{"compound": "monoclinic Ge1 O4 Si1", "space_group": "P21", "method": "MACE-MPA-0+D3(BJ) (machine-learned potential)", "volume [Å³/atom]": 14.5}
{"compound": "tetragonal Cs1 P2 Re2", "space_group": "I4/mmm", "method": "PET-OMat-S (machine-learned potential)", "volume [Å³/atom]": 23.2}
{"compound": "orthorhombic Ge1 Hf1 O10 W2", "space_group": "Pmm2", "system": "biaxial ε∥ = -2%, (001) plane", "method": "DFT (PBEsol)", "volume [Å³/atom]": 12.2}
{"compound": "orthorhombic O8 Si3 Sn1", "space_group": "Pmmm", "method": "r2SCAN meta-GGA", "volume [Å³/atom]": 8.9}
{"compound": "monoclinic Br3 Na4 Sb3", "space_group": "Cm", "method": "DFT (PBEsol)", "volume [Å³/atom]": 30.0}
{"compound": "hexagonal C1 Ti1", "space_group": "P63mc", "method": "DFT (PBEsol)", "volume [Å³/atom]": 11.5, "experiment": "C1 Ti1 (Fm-3m): volume = 10.13 Å³/atom (diffraction)"}
{"compound": "hexagonal ReB2", "space_group": "P63/mmc", "system": "at 2 GPa", "method": "PET-OMat-S (machine-learned potential)", "volume [Å³/atom]": 9.1, "experiment": "ReB2 (P63/mmc) at ambient pressure: volume = 9.08 Å³/atom (diffraction)"}
{"compound": "tetragonal In1 La1 O4 Pd1", "space_group": "I4mm", "system": "4 GPa", "method": "DFT (PBE)", "volume [Å³/atom]": 13.4}
{"compound": "ilmenite-type CaSnO3", "system": "+1% uniaxial strain parallel to [0001]", "method": "rigid-ion Morse (force field)", "volume [Å³/atom]": 13.4, "experiment": "unstrained CaSnO3 (R-3): volume = 13.29 Å³/atom (diffraction)"}
{"compound": "tetragonal O6 Pb1 Sr1 Ti2", "space_group": "P4/mmm", "system": "biaxial ε∥ = +2.25%, (001) plane", "method": "PET-MAD-S 1.6 (machine-learned potential)", "volume [Å³/atom]": 12.4}
{"compound": "orthorhombic O3 Pb1 Zr1", "space_group": "Pnma", "method": "CHGNet 0.3.0 (machine-learned potential)", "volume [Å³/atom]": 14.6, "experiment": "O3 Pb1 Zr1 (Pbam): volume = 14.27 Å³/atom (100 K, diffraction)"}
{"compound": "tetragonal Ge1 O4 Ti1", "space_group": "P-4m2", "method": "rev-vdW-DF2", "volume [Å³/atom]": 9.9}
{"compound": "Co2ZrSi2", "space_group": "I4/mmm", "system": "-2% biaxial strain in the (001) plane", "method": "SevenNet-l3i5 (machine-learned potential)", "volume [Å³/atom]": 13.3}
{"compound": "cubic K1 P2", "space_group": "Fd-3m", "method": "PBE+D3(BJ)", "volume [Å³/atom]": 19.2}
{"compound": "orthorhombic C1 Ge4 Si5", "space_group": "Imm2", "system": "biaxial ε∥ = +1.5%, (001) plane", "method": "GFN1-xTB (tight binding)", "volume [Å³/atom]": 20.4}
{"compound": "orthorhombic Al6 Ni3 Pt1 Rh2", "space_group": "Pmm2", "system": "biaxial ε∥ = +1.5%, (100) plane", "method": "PET-MAD-S 1.6 (machine-learned potential)", "volume [Å³/atom]": 13.0}
{"compound": "orthorhombic Ge1 Si1 Sn2", "space_group": "Pmm2", "system": "-0.5% uniaxial strain parallel to [001]", "method": "DFT (PBE)", "volume [Å³/atom]": 28.8}
{"compound": "zinc-blende SiGe", "system": "biaxial ε∥ = +0.8%, (001) plane", "method": "DFT (PBEsol)", "volume [Å³/atom]": 21.4}
{"compound": "rhombohedral Pb2 S1 Te1", "space_group": "R-3m", "method": "PET-OMat-S (machine-learned potential)", "volume [Å³/atom]": 31.0}
{"compound": "orthorhombic Ca1 H4 Pb1", "space_group": "Pmn21", "method": "PBE+D3(BJ)", "volume [Å³/atom]": 12.8}
{"compound": "monoclinic O4 Si1 Sn1", "space_group": "P2", "method": "rigid-ion Morse (force field)", "volume [Å³/atom]": 16.0}
{"compound": "tetragonal O8 Sc1 Si2 Ta1", "space_group": "I-4m2", "system": "biaxial ε∥ = +0.75%, (110) plane", "method": "MACE-MPA-0 (machine-learned potential)", "volume [Å³/atom]": 10.8}
{"compound": "rhombohedral Al1 In3 O6", "space_group": "R3", "system": "-2.4% uniaxial strain parallel to [0001]", "method": "DFT (PBE)", "volume [Å³/atom]": 11.8}
{"compound": "Na3SbO4", "space_group": "P-43n", "system": "-2% biaxial strain in the (111) plane", "method": "r2SCAN meta-GGA", "volume [Å³/atom]": 14.7, "experiment": "unstrained Na3SbO4 (P2/c): volume = 12.21 Å³/atom (diffraction)"}